Computed values

- cubic BaF2 (Fm-3m), at 10 GPa: DFT-PBEsol cell volume per atom 17.3 A^3/atom; vs measured: BaF2 (Fm-3m) at ambient pressure: volume = 19.86 Å³/atom (diffraction)
- rocksalt SnTe (Fm3̄m), under 6 GPa pressure: DFT-PBEsol longitudinal sound velocity vl (polycrystalline) 4.088 km/s, shear sound speed (polycrystalline) 2.234 km/s, θD from elastic constants 244.1 K; vs measured: SnTe (Fm-3m) at ambient pressure: longitudinal speed of sound = 3005 m/s, transverse speed of sound = 1.75 km/s (ultrasonic pulse echo); SnTe (cubic, Fm-3m) at ambient pressure: Debye temperature = 132 K
- Nb₃Ir (Pm3̄n): DFT-PBEsol (remark: without LO-TO splitting) maximum zone-center phonon frequency (no LO-TO splitting) 292 cm-1
- monoclinic HfO₂ (P2₁/c): DFT-PBEsol cell parameter a 5.078 Å, unit cell dimension b 5.157 Å, unit-cell edge length c 5.246 Å, density 10.32 g/cm³, mean NN distance 2.065 Å, β angle of the conventional unit cell 99.65 degrees; vs measured: a = 5.117, b = 5.175, c = 5.291 Å (on the paper's own axes), density = 10050 kg/m³ (monoclinic)
- LiInSi (F4̄3m): rVV10 cell volume per atom 20.9 A^3/atom
- zincblende ZnS, +1.6% biaxial strain parallel to (001): DFT-PBEsol bulk elastic modulus 76 GPa; vs measured: unstrained ZnS (sphalerite, F-43m): bulk modulus = 76.9 GPa
- γ-TiAl (P4/mmm), at 6 GPa: DFT-PBE (remark: without LO-TO splitting) maximum zone-center phonon frequency (no LO-TO splitting) 329 cm-1
- rocksalt ScN (Fm3̄m), -1% [001] uniaxial strain: DFT (r2SCAN) density 4.328 g/cm³, mean NN distance 2.227 Å, minimum first-shell distance around Sc 2.227 Å, longest Sc–X distance (X = first-shell neighbor) 2.254 Å, mean transverse normal strain 0.215 %; vs measured: unstrained ScN (cubic, Fm-3m): density = 4.21 g/cm³ (theoretical density)
- CsCl-type RuGa: DFT (r2SCAN) density of states N(E) averaged over approximately EF ± 0.2 eV 0.851 states/eV per atom, mean Fermi velocity ⟨vF⟩ 4.974 10⁵ m/s, polycrystalline shear modulus in the Voigt-Reuss-Hill approximation 104.4 GPa, isotropic Young's modulus in the Voigt–Reuss–Hill (VRH) scheme 271.5 GPa, C11 334.2 GPa, C12 172.2 GPa
- marcasite FeS₂, under 15 GPa pressure: DFT-PBEsol calculated smallest valence-to-conduction band gap at the same k-point 1.229 eV
- NiAs-type SnCu (P63/mmc), +1.2% biaxial strain in the (0001) plane: DFT-PBEsol cell parameter a 4.172 Å, unit-cell edge length c 4.941 Å, density 8.128 g/cm³, mean NN distance 2.589 Å, minimum first-shell distance around Sn 2.707 Å, longest Sn–X distance (X = first-shell neighbor) 2.707 Å; vs measured: unstrained SnCu (NiAs type, P63/mmc): a = 4.19, c = 5.08 Å
- CaMg₂N₂ (P3̄m1), -1.6% biaxial strain parallel to (0001): GLLB-SC calculated energy gap 4.43 eV; vs measured: unstrained CaMg2N2 (P-3m1): band gap = 3.25 eV (powder, optical reflectance)
- ordered Nb₀.₅Ta₀.₅W (P4/mmm): DFT-PBEsol bulk elastic modulus 260 GPa
- GaAl₂P₃ (I4̄m2): PET-OMAD-S (machine-learned potential) polycrystalline shear modulus in the Voigt-Reuss-Hill approximation 43.33 GPa, isotropic Young's modulus in the Voigt–Reuss–Hill (VRH) scheme 110.4 GPa, C11 148.2 GPa, C12 33.87 GPa, C13 61.85 GPa, C33 120.4 GPa
- B2 SbIn: DFT-PBE formation energy 0.11 eV atom⁻¹; vs measured: SbIn (cubic, F-43m): formation enthalpy = -30.5 kJ/mol (298 K)
- KRuF₆ (R3̄m): HSE06@PBE magnetic moment per atom 0.38 μB per atom
- AlB2-type NbB₂, +2% [112̄0] uniaxial strain: DFT-PBEsol unit-cell edge length c 3.264 Å, density 6.891 g/cm³, mean NN distance 1.995 Å, minimum first-shell distance around Nb 2.419 Å, longest Nb–X distance (X = first-shell neighbor) 2.440 Å, mean transverse normal strain -0.440 %; vs measured: unstrained NbB2 (AlB2 type (C32), P6/mmm): a = 3.089, c = 3.303 Å (ideal composition, X-ray diffraction); unstrained NbB2 (P6/mmm): density = 6.9 g/cm³
- zincblende ZnSe, -2% biaxial strain parallel to (001): MACE-MPA-0 (machine-learned potential) cell volume per atom 23.4 A^3/atom; vs measured: unstrained ZnSe (F-43m): volume = 22.55 Å³/atom (diffraction)
- ZrScN2 (P4/mmm), 1 + 1 superlattice: DFT-PBEsol ρph(300 K) in the ab plane 9.976 μΩ·cm, phonon-limited resistivity along the c axis at room temperature 9.660 μΩ·cm, electron-phonon interaction constant lambda 0.394, electronic mean free path at room temperature 11.27 nm
- Co₂HfSi₂ (I4/mmm): SCAN density of states N(E) averaged over approximately EF ± 0.2 eV 0.406 states/eV per atom
- zircon-type HfSiO₄: DFT-PBEsol cell volume per atom 10.7 A^3/atom; vs measured: volume = 10.73 Å³/atom (diffraction)
- HfRuTi₂N₄ (P4mm): DFT-PBEsol frequency of the lowest Γ-point optical mode (negative values denote imaginary frequencies) -99.85 cm-1
- MgO (Fm-3m), at 4.5 GPa: DFT-PBE (remark: without LO-TO splitting) maximum zone-center phonon frequency (no LO-TO splitting) 400 cm-1; vs measured: MgO (rocksalt, Fm-3m) at ambient pressure: highest zone-centre phonon = 396 cm⁻¹ (single crystal, 300 K, infrared spectroscopic ellipsometry)
- hcp Zr: DFT-PBE density of states N(E) averaged over approximately EF ± 0.2 eV 1.000 states/eV per atom
- Mo (Im-3m), at 7.5 GPa: DFT-PBEsol density of states N(E) averaged over approximately EF ± 0.2 eV 0.613 states/eV per atom, mean Fermi velocity ⟨vF⟩ 8.180 10⁵ m/s, unscreened plasma energy averaged over polarisation directions 9.124 eV, directionally averaged resistivity–mean free path product 5.643 10⁻¹⁶ Ω m²; vs measured: Mo (Im-3m): product of resistivity and mean free path = 7.7 10⁻¹⁶ Ω m² (film, 295 K, by Fuchs' model, Fuchs-Sondheimer fit of resistivity against thickness); Mo (Im-3m) at ambient pressure: plasma energy = 7.46 eV (Drude fit by eye to infrared optical constants)
- face-centered cubic Pb, under 4 GPa pressure: AM05 density of states N(E) averaged over approximately EF ± 0.2 eV 0.459 states/eV per atom, mean Fermi velocity ⟨vF⟩ 15.41 10⁵ m/s
- BaCu₂Se₂ (I4/mmm), at the lattice parameters of BaCu₂S₂: DFT (r2SCAN) mean NN distance 2.592 Å, ⟨d⟩ from the Se site to its 4 NNs 2.433 Å
- O3-NaScO₂ (R3̄m), +1% biaxial strain parallel to (0001): DFT (r2SCAN) (remark: doubtful) hole effective mass (harmonic mean over directions) 1.032 m_e
- TaTiC₂ (P4/mmm): WC (remark: doubtful: it includes the strain energy of another functional's geometry) energy relative to the composition-weighted average of TaC and TiC in their Fm3̄m forms -68.60 meV atom⁻¹
- Ga₃P₂Sb (P3m1): PET-OMAD-S (machine-learned potential) cell volume per atom 22.7 A^3/atom
- LuBr₂ (Fm3̄m): AM05 frequency of the lowest Γ-point optical mode (negative values denote imaginary frequencies) 108.0 cm-1
- cubic Rb₂Se: DFT-PBEsol bulk elastic modulus 15 GPa